Within DFT-PBE, a vanadium-for-Ta substitution in TaNbWP3 (#156) (1 out of 4) is found to have a unit-cell edge length a of 3.286 Å, a lattice parameter c of 9.834 Å, an average distance from the dopant site to its 6 nearest neighbors of 2.475 Å and a lattice volume change on a per-atom basis of -1.153 %.
A sheet of O1-NiO2 (layer count 1) was studied in rev-vdW-DF2, where its mean nearest-neighbor separation equals 1.875 Å, its vertical distance between the top and bottom atoms equals 1.891 Å and its unit-cell edge length a equals 2.804 Å.
Within DFT-PBEsol, Zr(Hf) in HfN (#194) (doped with 25% zirconium and biaxially strained by -3% in the (0001) plane) is found to have a DOS near EF (about ±0.4 eV) of 0.272 states/eV per atom.
Within DFT-PBEsol, the (110) CdO surface (#216) (10.9 Å thick) is found to have an ionisation energy of 5.77 eV.
CaEu (#187) was studied in DFT-PBE, where its magnetic moment per atom equals 3.76 μ_B/atom.
the (11-20) B4 MgO surface (5.0 Å thick) was studied in HSE06@PBE, where its calculated direct band gap equals 4.368 eV. Experiment gives bulk MgO (rock salt, Fm-3m) a band gap of 7.83 eV.
A sheet of W2Mo2S5Se3 (#8) (layer count 1) was studied in r2SCAN+D3(BJ) (remark: doubtful), where its electron affinity equals 3.74 eV.
Ge substituting for Al in ScGa2AlO6 (R3) (1 in 4) was studied in DFT-PBE (remark: doubtful: it includes the strain energy of another functional's geometry), where its substitution energy equals 5.61 eV.
zinc-blende ZnO was studied in DFT (LDA) (remark: doubtful: it includes the strain energy of another functional's geometry), where its ΔEf equals -1.63 eV/atom. In the lab, ZnO (zincite, P63mc) shows a formation enthalpy of -348.3 kJ/mol (298 K).
Within DFT-PBE, the (11-20) TaMoN2 surface (#156) (9.2 Å thick) is found to have a calculated bandgap energy of 0.00 eV.
Zr3N4 (#141) was studied in DFT (r2SCAN), where its calculated largest Eg near the Fermi energy equals 0.964 eV and its calculated ε(lowest unoccupied) − ε(highest occupied) equals 0.964 eV. As measured, Zr3N4 (phase not stated) has a band gap of 2.2 eV (approximate value).
LiIO3 (P63) was studied in DFT (LDA), where its calculated largest Eg near the Fermi energy equals 3.478 eV and its calculated ε(lowest unoccupied) − ε(highest occupied) equals 3.478 eV. Experimentally, it has an optical gap of 4.0 eV (single crystal, approximate one-photon absorption edge).